Task: estimate the DFT (LDA) result for HgAlSbTe (R3m).
Answer: formation energy from the elements -0.17 eV atom⁻¹

Q: What does AM05 give for HfCuSn (P4/nmm)?
A: The formation energy from the elements is -0.25 eV atom⁻¹.

Q: What does DFT (PBEsol) give for Pb4CdTe5 (I4/mmm)?
A: The formation energy from the elements is -0.34 eV atom⁻¹.

Q: What does PET-OMat-S (machine-learned potential) give for CuIn4AlSe8 (P-42m)?
A: The formation energy from the elements is -0.56 eV atom⁻¹.

Task: estimate the r²SCAN+D3(BJ)-ATM result for Li2SiS3 (Cc) (remark: doubtful: it includes the strain energy of another functional's geometry).
Answer: formation energy from the elements -1.27 eV atom⁻¹

Task: estimate the MACE-MPA-0 (machine-learned potential) result for NaLa2TlTe4 (P2/m).
Answer: formation energy from the elements -1.30 eV atom⁻¹

Task: estimate the MACE-MPA-0 (machine-learned potential) result for Y3RuAl3Sn2 (P-62m).
Answer: formation energy from the elements -0.65 eV atom⁻¹

Task: estimate the r²SCAN+rVV10 result for Zr4Ta4Si3Ge (I4mm) (remark: doubtful: it includes the strain energy of another functional's geometry).
Answer: formation energy from the elements -0.75 eV atom⁻¹

Q: What does MS-PBEl give for Mg2CdZn2S5 (I-4m2)?
A: The formation energy from the elements is -1.00 eV atom⁻¹.

Task: estimate the hybrid DFT (HSE06) result for Lu5YO9 (P31m).
Answer: formation energy from the elements -3.61 eV atom⁻¹

Q: What does BEEF-vdW give for SrOs2O6 (P-31m)?
A: The formation energy from the elements is -1.48 eV atom⁻¹.

Task: estimate the DFT (r2SCAN) result for CaLuRh2 (P4/mmm).
Answer: formation energy from the elements -0.71 eV atom⁻¹

Task: estimate the DFT (PBEsol) result for HfVO4 (I41md).
Answer: formation energy from the elements -2.90 eV atom⁻¹

Task: estimate the DFT (PBEsol) result for W2SiGe (P2/m).
Answer: formation energy from the elements 0.28 eV atom⁻¹

Task: estimate the DFT (PBEsol) result for TaRuRhCu (Pmmm).
Answer: formation energy from the elements -0.29 eV atom⁻¹

Q: What does DFT (PBEsol) give for In3AlAs2Sb2 (P3m1)?
A: The formation energy from the elements is -0.12 eV atom⁻¹.

Q: What does r²SCAN+SOC give for MgHfAg4 (Cmmm)?
A: The formation energy from the elements is -0.08 eV atom⁻¹.

Q: What does r²SCAN-L give for Sc2Ni5RhB4 (Cmmm)?
A: The formation energy from the elements is -0.50 eV atom⁻¹.

Task: estimate the BLYP result for LaRuGe (P4/nmm).
Answer: formation energy from the elements -0.64 eV atom⁻¹

Task: estimate the MS-B86bl result for ZrMoWO8 (P3m1) (remark: doubtful: it includes the strain energy of another functional's geometry).
Answer: formation energy from the elements -2.30 eV atom⁻¹

Task: estimate the PBEsol+D3(BJ) result for BaGa2H2 (P-3m1).
Answer: formation energy from the elements -0.55 eV atom⁻¹

Q: What does RPA@r²SCAN give for magnesium aluminate spinel?
A: The formation energy from the elements is -3.36 eV atom⁻¹.
As measured, MgAl2O4 (Fd-3m) has a formation enthalpy of -2299 kJ/mol (298 K, NIST-JANAF thermochemical tables).

Task: estimate the PET-OMat-S (machine-learned potential) result for Ru2Cu (I4/mmm).
Answer: formation energy from the elements 0.20 eV atom⁻¹

Task: estimate the optB86b-vdW result for Sr6AgN (C2/m) (remark: doubtful: it includes the strain energy of another functional's geometry).
Answer: formation energy from the elements -0.27 eV atom⁻¹